DFT results

* Ga4N3As [P3m1], +1.5% uniaxial strain along [1-100]: DFT-PBEsol (remark: without LO-TO splitting) highest optical phonon frequency at Γ 627 cm^-1
* Mn2GeTe4 [I-42m]: DFT-r2SCAN (remark: doubtful: it relaxed to a cell whose proportions differ from the given one's by over 8%) magnetic moment per atom 0.00 Bohr magnetons per atom
* H5NI2 [Imm2]: PBEsol+D3(BJ) (remark: without LO-TO splitting) highest optical phonon frequency at Γ 3054 cm^-1
* Cs2AgAs [Cmcm], +1.5% biaxial strain in the (001) plane: DFT (LDA) calculated VBM–CBM gap 0.89 eV
* ordered Ba0.25Sr0.5Ca0.25S [P2/m]: optB88-vdW V/N 28.0 Å³/atom
* Be3Hg2ZnS6 [P3m1], -3.6% biaxial strain in the (0001) plane: PET-OMat-S (machine-learned potential) V/N 18.1 Å³/atom
* α-zinc diphosphide, -2.25% uniaxial strain along [001]: HISS calculated VBM–CBM gap 2.38 eV [experimental value: unstrained ZnP2 (P43212): band gap = 2.1 eV (single crystal, indirect gap)]
* TiNbMoN3 [Cm]: DFT-PBEsol polycrystalline longitudinal sound velocity 9.129 km/s, transverse sound velocity vt of the polycrystalline aggregate 5.459 km/s, Debye temperature from elastic constants 835.9 K